Computed values

Crystal, Space group, Case, Functional, Remark, Calculated band gap Eg [eV], measured
MgZn₃Te₄, Amm2, under biaxial strain of +0.75% in the (001) plane, rev-vdW-DF2, -, 1.10, "unstrained MgZn3Te4 (alloy, F-43m): band gap 2.4 eV (UV-vis-NIR transmittance)"
SbGaP₂, Pmmn, -, PBE, -, 0.00, -
NbS₂ (niobium disulfide), P6₃/mmc, in the unit cell of NbSe₂, rVV10, -, 0.00, "unstrained NbS2 (2H, P63/mmc): band gap 0 eV (a metal, no gap)"
NaGaSSe, P3m1, -, TPSS, -, 0.00, -
Ti₄NbN₅, R3̄m, -, PBEsol, -, 0.00, -
wurtzite aluminum nitride, -, +2.4% uniaxial strain parallel to [112̄0], GW (G₀W₀@LDA), -, 5.65, "unstrained AlN (P63mc): band gap 6.02 eV (298 K, direct)"
ScInAl₂N₄, I4̄, +2.4% uniaxial strain parallel to [001], LDA, -, 2.52, -
GaY₂N₃, P3m1, -, PBEsol, -, 0.96, -
Ga₄AlN₅, I4̄m2, -, rSCAN, -, 2.37, "Al0.2Ga0.8N (alloy, wurtzite, P63mc): band gap 3.88 eV (film, 295 K, optical transmission)"
WSeTe, P6₃mc, -, GW (G₀W₀@LDA), doubtful, 0.92, -
Hg2SSe, P3m1, "+1.5% uniaxial strain along [0001], other dimensions held", rev-vdW-DF2, -, 0.00, -
HfTiZr₂Se₈, C222, -, PBE, -, 0.00, -